Computed values

PBE run on Ag11CuSn4 (space group #6), (001) plane strained biaxially by -3% finished: V/N = 19 Å³/atom
PBE run on orthorhombic barium fluoride (space group #62) finished: V/N = 18 Å³/atom; vs measured: BaF2 (Fm-3m): volume = 19.86 Å³/atom (diffraction)
SevenNet-l3i5 (machine-learned potential) run on MgCdZnO3 (space group P1), P1 order with 69% unlike pairs finished: V/N = 14 Å³/atom
PBE run on Co4MgGe (space group P-6m2), at 10 GPa finished: V/N = 11 Å³/atom
PBEsol run on ordered Hf0.5Zr0.5MoN2 (space group #25), Pmm2 configuration, 46% heteroatomic pairs finished: V/N = 11 Å³/atom
MACE-MPA-0 (machine-learned potential) run on In3Ag5O4 (space group #12) finished: V/N = 20 Å³/atom
LDA run on Ga2AlBAs4 (space group #160) finished: V/N = 20 Å³/atom
PBE run on La2CoHfO6 (space group Fm-3m) (remark: not the ground state) finished: V/N = 13 Å³/atom
PBE run on monoclinic sodium hydroxide (space group #11) finished: V/N = 11 Å³/atom; vs measured: volume = 10.98 Å³/atom (diffraction)
EAM (force field) run on FeCoPdCu (space group #47), (001) plane strained biaxially by -3% finished: V/N = 12 Å³/atom
PBE run on SrZnS2 (space group #166) finished: V/N = 22 Å³/atom
r²SCAN run on L12 NbRh3 finished: V/N = 14 Å³/atom; vs measured: volume = 14.43 Å³/atom (diffraction)
PBEsol run on Rh2Al5 (space group #194), (10-10) plane strained biaxially by +0.5% finished: V/N = 15 Å³/atom
LDA run on iron telluride (FeTe) (space group #225) (remark: not the ground state) finished: V/N = 18 Å³/atom; vs measured: FeTe (P63/mmc): volume = 17.67 Å³/atom (diffraction)
PBE+D3(BJ) run on LiOH (space group R3m) finished: V/N = 7 Å³/atom; vs measured: LiOH (P4/nmm): volume = 9.08 Å³/atom (diffraction)
PET-MAD-S 1.6 (machine-learned potential) run on PbSiGe2 (space group #115), (001) plane strained biaxially by -0.5% finished: V/N = 26 Å³/atom
PET-OMAD-S+D3(BJ) (machine-learned potential) run on wurtzite aluminum antimonide finished: V/N = 28 Å³/atom; vs measured: AlSb (F-43m): volume = 28.86 Å³/atom (diffraction)
PBE run on MgCdSi (space group #119) finished: V/N = 23 Å³/atom
PET-OMat-S (machine-learned potential) run on rock-salt zirconium nitride finished: V/N = 12 Å³/atom; vs measured: volume = 11.99 Å³/atom (diffraction)
PBEsol run on scandium chromite (ScCrO3) (space group #99), external pressure of 3 GPa finished: V/N = 11 Å³/atom
PBEsol run on TaIrCo2 (space group P4/mmm), at 10 GPa finished: V/N = 12 Å³/atom
LDA run on TiSiC2 (space group #156), (0001) plane strained biaxially by +2.4% finished: V/N = 11 Å³/atom
PET-OMat-S (machine-learned potential) run on copper(I) selenide (Cu2Se) (space group #224), external pressure of 3 GPa finished: V/N = 22 Å³/atom; vs measured: Cu2Se (F-43m) at ambient pressure: volume = 16.60 Å³/atom (diffraction)
PBE run on MgCuZn2O4 (space group Cm) finished: V/N = 12 Å³/atom
PBE run on 2H-BaMnO3 (space group P63/mmc) finished: V/N = 14 Å³/atom; vs measured: volume = 13.54 Å³/atom (diffraction)
PBEsol run on ordered In0.25Ga0.5Al0.25As (space group #115), -3.6% [100] uniaxial strain finished: V/N = 24 Å³/atom
PBEsol run on ordered In0.6Ga0.4As (space group #160), (11-20) plane strained biaxially by -0.8% finished: V/N = 26 Å³/atom
r²SCAN run on ordered Cd0.75Zn0.25S (space group #215), external pressure of 1.5 GPa finished: V/N = 23 Å³/atom
PBE run on WTeO6 (space group #123), external pressure of 3 GPa finished: V/N = 14 Å³/atom
PBE run on SnPbSi6 (space group #160) finished: V/N = 24 Å³/atom
PET-OMat-S (machine-learned potential) run on Cu3Zn2Al (space group #123) finished: V/N = 13 Å³/atom
PBE+D3(BJ) run on In2TeP (space group #74), external pressure of 8 GPa finished: V/N = 22 Å³/atom